Simulation summary

BaLaCuTe3 (space group Pnma, no. 62)
functional: r²SCAN+rVV10
atomic volume: 33.4 Å³/atom
experimental value: volume 32.60 Å³/atom (diffraction)